First-principles data

[r²SCAN] AgLaMgY (1 1 0) surface (P4mm, #99), 10.6-Å-thick slab: mean distance to the closest neighbouring atom = 3.115 Å, z_max − z_min of the slab's atomic positions = 8.172 Å, minimum nearest-neighbour distance = 2.986 Å
[evGW0@PBEsol] 4H-S2Sn (P6_3mc, #186), Pb(Sn) defect, 1/8 substitution: computed width of the largest electronic gap close to E_F = 0.981 eV, computed HOMO-LUMO energy gap ΔE_HL = 0.981 eV [expt.: undoped S2Sn (4-layer polytype, P63mc): band gap 2.22 eV (optical absorption)]
[HSE06] MgPbS2 (C2/m), (100) surface, 5.6 Å film: electron affinity χ = 2.62 eV
[HSE06] AlV3Zr2 (R-3m, #166): D(E) averaged from about 0.4 eV below to about 0.4 eV above E_F = 1.156 states/eV per atom
[HSE06+D3(BJ)] O8PtS2 (C2/m, #12), substitutional vanadium impurity at the Pt site, 1/4 substitution: computed width of the largest electronic gap close to E_F = 2.811 eV, computed HOMO-LUMO energy gap ΔE_HL = 2.811 eV, net magnetic moment of the simulation cell (spin only) = 1 Bohr magnetons, largest single-site spin moment (m_max) = 1.039 Bohr magnetons
[AM05] Au2Si2Y (I4/mmm, #139), In(Si) defect, 1/10 substitution: D(E) averaged from about 0.4 eV below to about 0.4 eV above E_F = 0.267 states/eV per atom
[PBEsol+DMFT] FeSb3Zr5 (P6_3/mcm, #193), Bi(Sb) defect, 1/12 substitution (remark: doubtful: the cell may not be fully relaxed): largest long-lived d-shell local moment in the paramagnetic state = 1.022 Bohr magnetons
[r²SCAN] La4AuBr5 (C2/m), (010) surface, 4.1 Å film: ionization potential = 2.71 eV
[PBEsol] Hf2Zn3, (001)-oriented film, thickness of about 8 Å, with substitution of the outermost Zn by In: mean distance to the closest neighbouring atom = 2.690 Å, distance between the outermost atomic planes = 7.322 Å, shortest interatomic distance between a substituted site and the remainder of the film = 2.772 Å
[r²SCAN] AuGaSc (P-6m2, #187), neutral V(Sc) defect (site 1 of 2), 36-atom host supercell, chemical potentials taken from the elemental phases (remark: doubtful): formation enthalpy = 2.70 eV
[PBEsol] Bi4ClI3Se4 (Pm, #6) (remark: doubtful: the cell and its end members may not have kept one structure): ΔE_mix vs. Pnma BiSeI and Pnma BiSeCl = 7.050 meV atom⁻¹
[HSE06] NiAu4Zn3 (P4/mmm), (110) surface, 11.1 Å film: computed band-gap energy = 0.00 eV
[HSE06] CdSe9Zn8 (Cm, #8), pair in the middle configuration: computed width of the largest electronic gap close to E_F = 2.196 eV, computed HOMO-LUMO energy gap ΔE_HL = 2.196 eV, pairwise interaction energy ΔE_int (positive = repulsive) = -0.049 eV
[r²SCAN] PdAuNiSn2 (P3m1), (11-20) surface, 8.7 Å film: D(E) averaged from about 0.2 eV below to about 0.2 eV above E_F = 0.468 states/eV per atom
[GLLB-SC] O4SiTi (0 1 0) surface (Cmmm, #65), 9.4-Å-thick slab: computed band-gap energy = 2.41 eV
[PBEsol] InY2Zn (Fm-3m, #225): ΔE_f = -0.46 eV per atom